Simulation summary

Task: estimate the PBEsol result for Fe₃PtPd₂Ni₂ intermetallic (space group Amm2) (under biaxial strain of +0.5% in the (010) plane).
Answer: magnetic moment 1.35 μB per atom

Q: What does LDA give for titanium vanadium oxide (Ti₃VO₈) (space group C222)?
A: The magnetic moment is 0.08 μB per atom.

Task: estimate the v2-sregTM result for FeRh₄Zn₂Sn intermetallic (space group P4/mmm).
Answer: magnetic moment 0.55 μB per atom

Q: What does r2SCAN give for Nb₃CoFe₂ intermetallic (space group P4/mmm)?
A: The magnetic moment is 0.69 μB per atom.

Task: estimate the LDA+SOC result for TiCrAl₆ intermetallic (space group P4/mmm).
Answer: magnetic moment 0.13 μB per atom

Task: estimate the HSE06 result for H₄CoO₂F₂ (space group C2/m).
Answer: magnetic moment 0.33 μB per atom

Task: estimate the PBEsol result for MnNi6Sn (space group P4/mmm).
Answer: magnetic moment 0.57 μB per atom

Q: What does AM05 give for MnMo₃Ga₄ intermetallic (space group P4/mmm) (remark: not the ground state)?
A: The magnetic moment is 0.41 μB per atom.

Q: What does LDA give for CdI2-type iron dibromide (parallel spins)?
A: The magnetic moment is 1.33 μB per atom.
In the lab, FeBr2 (P-3m1) shows a saturation moment per atom of 1.416 μB (in a saturating field, 4.2 K, magnetization above the metamagnetic transition at 3.15 T).

Task: estimate the HSE06 result for lead molybdenum fluoride (PbMoF₆) (space group P312) ([0001] axis strained uniaxially by -3%).
Answer: magnetic moment 0.25 μB per atom

Task: estimate the r2SCAN result for Mn₂PdAl₃ intermetallic (space group P4/mmm) (ferromagnetic (100) planes stacked antiferromagnetically).
Answer: magnetic moment 0.00 μB per atom

Task: estimate the vdW-DF-cx result for strontium rhodium palladium oxide (SrRhPdO₆) (space group P312).
Answer: magnetic moment 0.00 μB per atom

Task: estimate the MS0 result for LaCuSb₂O₇Cl (space group P4/mmm) (pressure: 3 GPa) (remark: doubtful: the run may have ended in a false, metastable or unconverged electronic or spin state).
Answer: magnetic moment 0.00 μB per atom

Q: What does PBEsol give for FeMnNi₃ intermetallic (space group Cmcm) (pressure: 10 GPa) (remark: doubtful: it relaxed to a cell whose proportions differ from the given one's by over 8%)?
A: The magnetic moment is 1.01 μB per atom.

Q: What does M06-SX give for nickel molybdenum fluoride (NiMoF₆) (space group R3̄) ([0001] axis strained uniaxially by +1.2%)?
A: The magnetic moment is 0.00 μB per atom.

Task: estimate the r2SCAN-L result for indium gallium copper oxide (InGaCuO₄) (space group R3m).
Answer: magnetic moment 0.14 μB per atom